In the lab, AlSb (F-43m) shows a band gap of 1.58 eV (zincblende, 300 K). According to G0W0 and the Wannier-Mott model, for the lowest exciton, which may be dark or indirect, zinc-blende aluminium antimonide (lattice parameters and atomic positions from r2SCAN+rVV10) (remark: estimated for the indirect exciton, with the direct one at 2.51 eV, and with the binding by the Wannier–Mott model) has a calculated optical band gap of 1.98 eV.
When ZrO2 (P42/nmc) is measured, the band gap is 5.8 eV (tetragonal). According to r²SCAN0, tetragonal zirconium oxide has a calculated energy gap of 6.9 eV.
In the lab, YPO4 (I41/amd) shows a = 6.878, c = 6.036 Å (xenotime). At the PBEsol level, xenotime yttrium(III) phosphate (I4$_{1}$/amd) shows a unit-cell parameter a of 6.891 Å and a cell length c of 6.002 Å.
According to BLYP, Ba$_{4}$Ge$_{3}$S$_{9}$Cl$_{2}$ (P6$_{3}$) has a formation energy from the elements of -1.4 eV atom⁻¹.
According to revPBE, GdSi (Pnma) has a spin moment at the Gd site of 7.05 Bohr magnetons.
At the revPBE level, CrSc$_{3}$O$_{6}$ (R$\bar{3}$) (remark: the highest polar mode's) shows a TO(Γ) frequency of 590 1/cm.
Experimentally, WSi2 (I4/mmm) has a volume of 13.48 Å³/atom (diffraction). According to r2SCAN, tetragonal WSi2 (I4/mmm) has an atomic volume of 13 Å3/atom.
Experiment gives V3Si (Pm-3n) a formation enthalpy of -0.3905 eV/atom (cubic). According to vdW-DF3-opt2, A15 trivanadium silicide (Pm$\bar{3}$n) has a formation energy from the elements of -0.5 eV atom⁻¹.
At the B3LYP level, potassium red bronze (Mo$_{3}$KO$_{9}$) shows a magnetic moment of 0.0 μB/atom.
When CdGeAs2 (I-42d) is measured, a = 5.942 Å (chalcopyrite, X-ray diffraction). At the optB86b-vdW level, chalcopyrite cadmium germanium diarsenide (I$\bar{4}$2d) shows a unit-cell parameter a of 6.000 Å and a cell length c of 11.350 Å.
Experimentally, BiSeI (Pnma) has a formation enthalpy of -103 kJ/mol (at 298 K, by electromotive force measurements). According to B3LYP, BiSeI (bismuth selenide iodide) (Pnma) (remark: it relaxed far from the starting structure) has a formation energy from the elements of -0.4 eV atom⁻¹.
In experiments on CuCl2 (C2/m), the formation enthalpy is -220.1 kJ/mol (298 K). According to MACE-MPA-0 (a learned potential that was trained on PBE), at its own relaxed structure and not DFT's, tolbachite (copper dichloride) (C2/m) has a formation energy from the elements of -0.5 eV atom⁻¹.
As measured, Na2SrGeS4 (R3c) has a band gap of 3.8 eV (powder, optical absorption edge). According to r²SCAN0, Na2SrGeS4 (R3c) (on the r2SCAN structure) has a calculated lowest direct bandgap of 4.80 eV.
In experiments on TlBr (Pm-3m), the longitudinal speed of sound is 2.142 km/s (CsCl type, single crystal, 298 K, Hill average of single-crystal constants, ultrasonic pulse), the transverse speed of sound is 1.096 km/s (CsCl type, single crystal, 298 K, Hill average of single-crystal constants, ultrasonic pulse) and the Debye temperature is 115 K (from elastic constants). At the LAK level, CsCl-type thallous bromide shows a longitudinal acoustic velocity (v$_{L}$) of 2.29 km/s, a transverse sound velocity of 1.14 km/s and a Debye temperature T$_{D}$ of 117 K.
At the BEEF-vdW level, Sr(OH)$_{2}$ (strontium dihydroxide) (Pnma) shows a unit-cell parameter a of 10.265 Å, a length of lattice vector b of 3.991 Å and a cell length c of 6.217 Å.
Experimentally, EuO (Fm-3m) has a bulk modulus of 97 GPa (halite, static compression). At the AM05 level, EuO (europous oxide) (Fm$\bar{3}$m) shows a bulk elastic modulus of 108 GPa.
At the revPBE+D3 level, double perovskite TaAlCa$_{2}$O$_{6}$ shows an atomic volume of 11 Å3/atom.
In the lab, BaF2 (Fm-3m) shows a smallest direct gap of 11.0 eV (fluorite, single crystal, Γ15-Γ1 interband transition, above exciton peak, reflection spectra). At the HSE06 level, cubic barium difluoride shows a calculated lowest direct bandgap of 8.82 eV.
At the SCAN level, V2CAs (P63/mmc) shows an atomic volume of 12 Å3/atom.
As measured, DyAs (Fm-3m) has a formation enthalpy of -78.1 kcal/mol (NaCl structure). According to RPBE, DyAs (Fm-3m) has a formation energy from the elements of -1.5 eV atom⁻¹.
As measured, CoSi (P213) has a bulk modulus of 207 GPa. At the HSE06 level, B20 cobalt monosilicide (P2$_{1}$3) shows a bulk elastic modulus of 208 GPa.
At the PBE+D3 level, Ru2VSi (Fm-3m) (remark: in its own antiferromagnetic order) shows a magnetic moment of 0.0 μB/atom.
Experiment gives Ca12Al14O33 (C12A7, I-43d) a band gap of 7.0 eV. According to r²SCAN0, Ca$_{12}$Al$_{14}$O$_{33}$ (dodecacalcium hepta-aluminate) (I$\bar{4}$) has a calculated lowest direct bandgap of 4.08 eV.
Experimentally, NiCeC2 (Amm2) has a = 3.874, b = 4.546, c = 6.159 Å (orthorhombic Amm2, 293 K, single crystal XRD, on the paper's own axes). According to B3LYP, NiCeC$_{2}$ (Amm2) has a unit-cell parameter a of 3.950 Å, a length of lattice vector b of 4.568 Å and a cell length c of 6.212 Å.